Benchmark for PbO-type FeTe

Density: calculated: rVV10 6.82 g/cm³; PBE+D3(BJ) 7.472 g/cm³; rev-vdW-DF2 7.2 g/cm³ | measured: 6.8 g/cm³ (tetragonal, 298 K)
Lattice constant a: calculated: vdW-DF-cx 3.594 Å; PBE+U 4.423 Å; vdW-DF3-opt2 3.613 Å; rVV10 3.661 Å; PBE+D3(BJ) 3.603 Å; optB88-vdW 3.751 Å; PBE+D3 3.603 Å; optB86b-vdW 3.702 Å; MS2 3.561 Å; revTPSS 3.557 Å; rev-vdW-DF2 3.617 Å; LDA 3.66 Å; revPBE+D3 3.589 Å; PBEsol 3.584 Å | measured: 3.82 Å (tetragonal PbO-type, 300 K, powder XRD)
Lattice constant c: calculated: PBE+U 6.718 Å; r²SCAN+rVV10 6.881 Å; rev-vdW-DF2 6.463 Å; optB88-vdW 6.524 Å; revPBE+D3 6.153 Å; AM05 6.408 Å; MS2 7.11 Å; optB86b-vdW 6.419 Å; rVV10 6.534 Å; LDA 6.062 Å; revTPSS 6.718 Å; PBEsol 6.374 Å; vdW-DF3-opt2 6.434 Å; vdW-DF-cx 6.363 Å | measured: 6.285 Å (300 K, powder XRD)
Cohesive energy: calculated: r2SCAN 3.6 eV/atom; r²SCAN+rVV10 3.82 eV/atom | measured: 650 kJ/mol, or 3.37 eV per atom (heats of formation)